First-principles data

Formula, Space group, System, Functional, Remark, Volume [Å³/atom], experimental value
Zr5Fe, C2/m, -, SevenNet-l3i5 (machine-learned potential), -, 21.2, -
hexagonal SrNiO3, -, under uniaxial strain of -3% in the [1-100] direction, PBEsol, -, 11.5, -
Nb2 Se6 W1, "C2/m, No. 12", -, r2SCAN+D3(BJ), -, 21.8, -
F3 P1 S1, "Pmn21, No. 31", external pressure of 2 GPa, SevenNet-0+D3(BJ) (machine-learned potential), doubtful: it relaxed to a cell whose proportions differ from the given one's by over 8%, 15.0, -
B1 Bi5 Ga3 In1, "R3m, No. 160", -, r2SCAN, -, 31.0, -
C3H12GaN, "R3m, No. 160", external pressure of 4 GPa, PET-MAD-S 1.6+D3(BJ) (machine-learned potential), -, 7.5, "C3H12GaN (R3m) at ambient pressure: volume = 9.78 Å³/atom (150 K, diffraction)"
C1 F2 O1 S1, "P21/c, No. 14", -, r2SCAN+D3(BJ), -, 15.3, -
Bi1 Ga1 S4, "Cmmm, No. 65", -, TPSS, -, 23.5, -
Ca1 F6 In1, "Fm-3m, No. 225", biaxially strained by -3% in the (001) plane, PBEsol, -, 18.9, -
Ni2 Sc1 Y5 Zn4, "C2/m, No. 12", biaxially strained by +1% in the (001) plane, r2SCAN, -, 21.0, -
Si1 Ta1 W1, "P-62m, No. 189", -, r2SCAN, -, 15.3, -
Ge1 In1 Te3, "R-3, No. 148", biaxially strained by -3% in the (0001) plane, HSE06+D3, -, 30.7, -